Computed values

| compound | symmetry | case | theory | remark | result | observed |
|---|---|---|---|---|---|---|
| alpha-VIr | - | - | r2SCAN+rVV10 | - | ΔE_f -0.60 eV/atom | - |
| Cs1 F7 Sb2 | C2/c | - | r²SCAN | - | calculated density 4.62 g/cm³; E_hull (compound itself excluded from the hull) -9 meV per atom; atomization energy per atom 3.85 eV/atom | - |
| K2HfTeO6 | Fm-3m | - | r²SCAN | - | calculated density 6.24 g/cm³; E_hull (compound itself excluded from the hull) -55 meV per atom; atomization energy per atom 5.03 eV/atom | - |
| Cs1 N1 O2 | Cmcm | - | r²SCAN | - | calculated density 3.57 g/cm³; E_hull (compound itself excluded from the hull) 14 meV per atom; atomization energy per atom 3.76 eV/atom | Cs1 N1 O2 (cubic, Pm-3m): density = 3.5 g/cm³ |
| Hf1 Se1 Te1 | Pnma | - | r²SCAN | - | net spin moment 0.00 Bohr magnetons per atom | - |
| Au1 Na5 O2 Se1 | P4/mmm | - | HSE | - | calculated minimum direct energy gap 3.02 eV | - |
| (01-12) Hg1 In1 surface | R-3m | - | GGA-PBE | - | electron work function 3.89 eV | - |
| spinel CaY2S4 | - | - | r²SCAN | - | net spin moment 0.00 Bohr magnetons per atom | - |
| MoS2: monolayer MoS2 with 1 Mo, 1 O and 2 H added, structure feacf2 | - | - | PBEsol | - | ΔE vs. initial structure -0.21 eV | - |
| CsTl3Cl4 | I4mm | - | r2SCAN+rVV10 | - | calculated density 6.23 g/cm³; atomization energy per atom 3.11 eV/atom | - |
| Sc2 Si2 Sr1 Th1 | P4/nmm | - | r²SCAN | - | calculated E_gap 0.00 eV | - |
| (110) Ag1 O1 Sc3 surface | Pm-3m | - | r²SCAN | - | surface formation energy 1.50 J/m² | - |
| dissolved hydrogen in iridium containing 50 parts per million titanium and held at 555 °C and −1.5 GPa | - | - | GGA-PBE | positive pressure is hydrostatic tension | migration energy 0.464 eV; trap binding energy E_b 0.145 eV | - |
| Ba1 H3 Na1 | R-3c | - | r²SCAN | - | ΔE_f -0.48 eV/atom | - |
| NiAsP | P21/c | - | r²SCAN | - | ΔE_f -0.34 eV/atom | - |
| Cr1 O5 Ti1 | P4/n | start: r²SCAN | GW (G0W0@r2SCAN) | - | calculated E_gap 2.85 eV | - |
| (110) Co1 La2 surface | Pnnm | non-spin-polarized | GGA-PBE | - | surface formation energy 0.65 J/m² | - |
| SnSe, doped with 10^19 cm⁻³ Na, grown at 200 °C with anion share 1 | - | - | r2SCAN | in holes, at the solubility limit | log₁₀(doping limit/cm⁻³) 19.57 | - |
| In1 Ni2 Sc2 | P4/mbm | - | GGA-PBE | - | net spin moment 0.00 Bohr magnetons per atom | - |
| Pb1 Pd1 Tl1 | F-43m | - | r2SCAN+rVV10 | - | ΔE_f -0.17 eV/atom | - |
| YbRhGe | Pnma | (210) surface | r²SCAN | - | surface formation energy 1.34 J/m² | - |
| tetragonal LiYO2 | I41/amd | - | rev-vdW-DF2 | - | volume per atom 12.8 Å³ per atom | LiYO2 (P21/c): volume = 12.87 Å³/atom (diffraction) |
| (100) K1 Pd3 Si1 surface | Pm-3m | - | r2SCAN+rVV10 | - | electron work function 2.93 eV | - |
| ZIF(Zn) with Br at ligand site 2 and N at sites 4 and 5 | - | - | PBE perturbation theory with r2SCAN-D4 force constants | - | static dielectric constant 2.14 | - |